{"compound": "Ge2 Si2 Ti3 Zr1", "space_group": "Pm", "method": "LDA", "N(E) within ~0.2 eV of E_F [states/eV per atom]": 0.435}
{"compound": "As3 Ge5", "space_group": "P4/mmm", "system": "P4/mmm-type order, 42% pairs of dissimilar atoms", "method": "GGA-PBE", "remark": "doubtful", "N(E) within ~0.2 eV of E_F [states/eV per atom]": 0.537, "total-energy difference E − E(ordered Pm-3m) [meV per atom]": 32.22}
{"compound": "La2NiGeO6", "space_group": "P4/mmm", "method": "AM05", "N(E) within ~0.2 eV of E_F [states/eV per atom]": 0.139, "electron spin polarization in an energy window around E_F [%]": -20.94}
{"compound": "S3 Ta1 Te1 Ti1", "space_group": "P3m1", "system": "lattice parameters set to TaMoS3Te values", "method": "r²SCAN", "N(E) within ~0.2 eV of E_F [states/eV per atom]": 0.642}
{"compound": "Hf1 N4 Ti3", "space_group": "Cmmm", "system": "(100) in-plane biaxial strain of +3%", "method": "GGA-PBEsol", "N(E) within ~0.2 eV of E_F [states/eV per atom]": 0.420, "strain energy per atom [meV per atom]": 30.54, "half-trace of the in-plane stress tensor (compression negative) [GPa]": 16.07}
{"compound": "Cu3Au-type Ni3Pt", "method": "TPSS", "N(E) within ~0.2 eV of E_F [states/eV per atom]": 1.464, "electron spin polarization in an energy window around E_F [%]": -69.90, "maximum atom-resolved spin moment [μ_B]": 0.739}
{"compound": "Ag1 Au4 In2 Sn1", "space_group": "Pmm2", "method": "r²SCAN", "N(E) within ~0.2 eV of E_F [states/eV per atom]": 0.319}
{"compound": "CdHgTe2", "space_group": "P-6m2", "system": "at 1 GPa", "method": "RPBE", "remark": "doubtful", "N(E) within ~0.2 eV of E_F [states/eV per atom]": 0.223}
{"compound": "cupric oxide", "system": "freestanding sheet", "method": "revPBE", "N(E) within ~0.2 eV of E_F [states/eV per atom]": 0.582}
{"compound": "Cu1 Mg1 Zn1", "space_group": "Imma", "method": "GGA-PBEsol", "N(E) within ~0.2 eV of E_F [states/eV per atom]": 0.231}
{"compound": "Fe7Co", "space_group": "Im-3m", "method": "WC", "N(E) within ~0.2 eV of E_F [states/eV per atom]": 0.891, "electron spin polarization in an energy window around E_F [%]": 31.75, "maximum atom-resolved spin moment [μ_B]": 2.267}
{"compound": "Ag1 Li2 O4 Sb1", "space_group": "P-6m2", "method": "GGA-PBEsol", "N(E) within ~0.2 eV of E_F [states/eV per atom]": 0.236}
{"compound": "Sc1 Y1", "space_group": "P-6m2", "system": "(0001) in-plane biaxial strain of -2.4%", "method": "GGA-PBE", "N(E) within ~0.2 eV of E_F [states/eV per atom]": 2.024, "mean magnitude of the group velocity on the Fermi surface [10⁵ m/s]": 2.173, "strain energy per atom [meV per atom]": 10.52, "half-trace of the in-plane stress tensor (compression negative) [GPa]": -2.520}
{"compound": "FePd", "space_group": "R-3m", "method": "SCAN", "N(E) within ~0.2 eV of E_F [states/eV per atom]": 0.801, "electron spin polarization in an energy window around E_F [%]": -67.23, "maximum atom-resolved spin moment [μ_B]": 3.113, "observed": "FePd (CuAu type, P4/mmm): ordered moment 2.9 μB (for Fe, ordered state)"}
{"compound": "Pb2 Se3 Te3 Zr2", "space_group": "Amm2", "method": "r²SCAN", "remark": "doubtful: the k-mesh, or the interpolation on it, may be too coarse", "N(E) within ~0.2 eV of E_F [states/eV per atom]": 0.177}
{"compound": "nickel", "method": "GGA-PBE", "N(E) within ~0.2 eV of E_F [states/eV per atom]": 1.583, "mean magnitude of the group velocity on the Fermi surface [10⁵ m/s]": 2.950, "electron spin polarization in an energy window around E_F [%]": -78.46, "maximum atom-resolved spin moment [μ_B]": 0.674, "observed": "ordered moment 0.62 μB (for Ni, neutron scattering)"}